compound & space group & case & functional & remark & result & measured \\
\hline
MnSiF6 & R-3 & - & r²SCAN+U & - & equilibrium crystal shape (ECS) elongation 1.08; ECS flatness 1; relative area of the most exposed facet family in the Wulff construction 99 %; Wulff-shape surface energy Σγ_hkl A$_{hkl}$/ΣA_hkl 0.41 J m⁻²; E$_{form}$ (5 nm NP) -3.239 eV atom⁻¹; Wulff shape sphericity Ψ 0.808 & - \\
LiLaAl & Imma & - & r2SCAN & - & average volume per atom 23.5 Å3/atom & - \\
AlNPr3 & Pm-3m, no. 221 & - & r2SCAN & - & compression modulus 78 GPa & - \\
NiCoSi$_4$ & P4/mmm, no. 123 & - & r2SCAN & - & shear modulus of elasticity 88 GPa; Young's modulus of elasticity 228 GPa & - \\
BaZnBe2O4 & P-62c & - & a calculation of effective masses (r²SCAN on HSE06's structure, without spin-orbit coupling) & - & electron density-of-states effective mass 0.60 m_0; density of states effective mass of holes m$_{dh}$ 2.29 m_0; mean hole effective mass m$_h$* 1.53 m_0; closest approach in energy of the next band to the lowest conduction band in the vicinity of the CBM 0.25 eV; smallest principal value of the conduction-band effective mass tensor 0.49 m_0; heaviest principal electron mass 1.01 m_0 & - \\
2-manganese tetraphosphide & - & - & r²SCAN+rVV10 & - & computed energy band gap 0.64 eV & MnP4 (monoclinic 8-layer (8L), C2/c): band gap 0.28 eV (single crystal, thermal gap, twice the resistivity activation energy, resistivity vs temperature) \\
PdV$_3$ & Fm-3m, no. 225 & - & r2SCAN & - & average volume per atom 14.0 Å3/atom & PdV3 (Pm-3n): volume 13.96 Å³/atom (diffraction) \\
FeK$_2$F$_5$ & C2/m, no. 12 & (20-1) surface plane & r²SCAN+U & - & surface energy γ 0.29 J m⁻² & - \\
niobium monoarsenide (NbAs) & I4$_1$md, no. 109 & (001) surface plane, sites: 1 & RPA, on RPBE's structures & - & RPA adsorption energy of H -0.93 eV & - \\
PdMgSm$_2$O$_6$ & P2$_1$/c, no. 14 & Ca substituting for Sm (CaSm) & r²SCAN, against HSE06's band edges & 4f levels left out & deepest defect level measured from the nearest band edge 0.45 eV; E$_A$ − E$_V$ 0.45 eV & - \\
C15 CaPt2 & Fd-3m & face: (1 1 1), rich: Pt & r²SCAN+rVV10 & - & surface formation energy of the most stable termination of the (111) facet at the upper limit of the platinum chemical potential 1.39 J m⁻² & - \\
PrCuSi & P63/mmc & - & r2SCAN & 4f moments left out & magnetization M 0.00 μ_B/atom & PrCuSi (AlB2 type, P6/mmm): saturation moment per atom 0.673 μB \\
CuY$_{16}$Si$_{31}$ & Fmm2, no. 42 & - & r2SCAN & - & ΔH$_f$ -0.58 eV atom⁻¹ & - \\
Nb$_7$Zr$_8$SrC$_{16}$ & P-1, no. 2 & - & r2SCAN & - & shear modulus of elasticity 180 GPa; Young's modulus of elasticity 434 GPa & - \\
BiScSe3 & Pnma & (001) surface & r2SCAN & - & valence band maximum below the vacuum level 5.70 eV & - \\
Ni$_2$Mg & Fd-3m, no. 227 & (311) surface plane & r²SCAN+rVV10 & - & surface energy γ 2.02 J m⁻² & - \\
Ga$_6$La$_4$O$_{15}$ & Ima2, no. 46 & Cu interstitial ($\mathrm{Cu_{i}}$) & r²SCAN, against HSE06's band edges & - & donor level below the CBM 1.18 eV; deepest defect level measured from the nearest band edge 2.16 eV; E$_A$ − E$_V$ 3.55 eV & - \\
AlNi$_4$Nd & Cmmm, no. 65 & H interstitial ($\mathrm{H_{i}}$) & r2SCAN & 4f moments left out & binding energy of an extra hydrogen atom to the host lattice 0.27 eV; volume change on inserting one H atom 3.1 Å³; change in total cell magnetisation on addition of one hydrogen atom 0.00 μ_B & - \\
Ag4TeSe5 & P1 & - & r2SCAN & - & density ρ 6.02 g/cc; signed distance to the hull of all other phases (positive above) 62 meV per atom; cohesion energy 2.67 eV atom⁻¹ & - \\
Hg5PdPr(112) slab & P4/mmm, no. 123 & - & r2SCAN & on (112), S next to Pr, H to Hg and Pr & DFT-r2SCAN reaction barrier for H$_2$S dissociation from the adsorbed molecular precursor 0.45 eV; r²SCAN transition state energy for dissociative chemisorption of H$_2$S -0.16 eV; H$_2$S dissociated-state energy with the fragments next to each other (r2SCAN meta-GGA) -0.78 eV & - \\
Fe$_2$LaSi$_2$ & I4/mmm, no. 139 & - & r2SCAN & - & computed energy band gap 0.00 eV & - \\
In$_3$Sc$_2$ & P4/m, no. 83 & - & r2SCAN & the magnetic order is undecided & magnetization M 0.07 μ_B/atom & - \\
Al$_5$Dy$_3$O$_{12}$ & Ia-3d, no. 230 & - & HSEsol & - & ΔH$_f$ -3.52 eV atom⁻¹ & - \\
FeAsSe & P21/c & (100) surface, no spin & r2SCAN & - & surface energy γ 0.96 J m⁻² & - \\